Q: What does GFN1-xTB (tight binding) give for Al1 In2 P3 [I-4m2]?
A: The stiffness matrix element C44 is 35.60 GPa, the Poisson's ratio (Hill) is 0.325, the theoretical Vickers hardness (H_v, empirical model) is 4.203 GPa, the longitudinal sound velocity v_l (polycrystalline) is 5.218 km s⁻¹, the transverse acoustic velocity v_T in polycrystalline form is 2.658 km s⁻¹ and the Debye temperature Θ_D from the average sound velocity is 305.1 K.

Task: estimate the rSCAN result for B1 In1 N2 [R3m].
Answer: electron effective mass m* 0.17 m_e

Task: estimate the MACE-MPA-0 (machine-learned potential) result for Ba2BiTaS6 [Fm-3m] (at 4 GPa).
Answer: V/N 25.8 Å³ per atom

Q: What does LDA give for Nb2 Si6 Ti1 [C222]?
A: The density of states within about 0.2 eV of the Fermi energy is 0.248 states/eV per atom.

Task: estimate the PBEsol result for Ga1 Pt2 Sb1 [Pmn21].
Answer: V/N 17.7 Å³ per atom

Q: What does MACE-MPA-0 (machine-learned potential) give for Hf1 S8 Si1 Sn1 Zr1 [Pmmm]?
A: The lowest optical-branch frequency at the BZ center (negative for an imaginary mode) is -176.8 cm⁻¹.

Q: What does PBE give for Co1 Hf1 Pt2 Si4 [Pm]?
A: The V/N is 15.4 Å³ per atom.

Q: What does LAK give for SrLi9Co2 [P6/mmm]?
A: The net magnetization is 0.33 Bohr magnetons per atom.

Task: estimate the PBEsol result for Co2 Ge8 Ni1 Pt1 [C2/m] ((001) biaxial strain, ε_∥ = +1.6%, ε_⊥ = 0).
Answer: calculated VBM–CBM gap 0.00 eV

Q: What does PBEsol give for Hf1 S8 Sn1 Zr2 [I-4] (P = 2 GPa)?
A: The calculated min. direct gap is 1.052 eV.

Q: What does PBE0 give for Cl2 Mn1 [C2/m]?
A: The highest spin moment of any atom is 4.565 Bohr magnetons.

Q: What does PBE give for a 2D form of S2 Se1 Sn2 Te1 (remark: doubtful: the cells may differ in a second way, such as a distortion that only some of them made, so their differences needn't come from the stated change)?
A: The work function is 5.03 eV.

Q: What does rev-vdW-DF2 give for α-MoTe2 (under biaxial strain of -0.75% in the (0001) plane)?
A: The V/N is 25.1 Å³ per atom.
Experimentally, unstrained MoTe2 (P63/mmc) has a volume of 24.96 Å³/atom (diffraction).

Q: What does PBEsol give for TaNb3CrN5 [R3m] (at 4 GPa)?
A: The V/N is 9.9 Å³ per atom.

Task: estimate the MACE-MPA-0 (machine-learned potential) result for C4 Mo3 Nb1 Ta4 [Pm] (remark: without LO-TO splitting).
Answer: highest phonon wavenumber at q = 0 (without LO–TO splitting) 569 cm⁻¹

Task: estimate the PBEsol result for wurtzite CdTe [P63mc] (at 1 GPa).
Answer: a-axis lattice constant 4.556 Å, lattice parameter c 7.476 Å, density 5.932 g/cm3, average distance from each atom to its closest neighbor 2.794 Å, min. Cd–1NN distance 2.794 Å and maximum distance from Cd to its first-shell neighbors 2.797 Å
When CdTe (P63mc) at ambient pressure is measured, a = 4.57, c = 7.47 Å. When CdTe (wurtzite, P63mc) at ambient pressure is measured, the density is 5.9 g/cm³ (300 K).